Cu3 Rh1 Ti4 (space group P4mm, no. 99) by SevenNet-0 (machine-learned potential) (remark: without LO-TO splitting) → highest-frequency Γ mode without LO–TO splitting 239 cm-1
Bi2 F1 O4 Tl1 (space group C2/m, no. 12) by HSE → theoretical direct band gap 2.728 eV
Al1 O4 W1 (space group C2/m, no. 12) by r²SCAN → unit cell dimension a 9.112 Å, unit-cell edge length b 5.720 Å, c lattice constant 4.560 Å, density ρ 7.686 g/cc, mean NN distance 1.897 Å, cell angle beta (conventional cell) 92.32 degrees; vs observed: a = 9.069, b = 5.705, c = 4.541 Å (X-ray diffraction, on the paper's own axes), density 7.69 g/cm³ (single crystal)
La1 Mg1 Pt2 Sc1 (space group F222, no. 22) by GGA-PBEsol → DOS near E_F (about ±0.4 eV) 0.734 states/eV per atom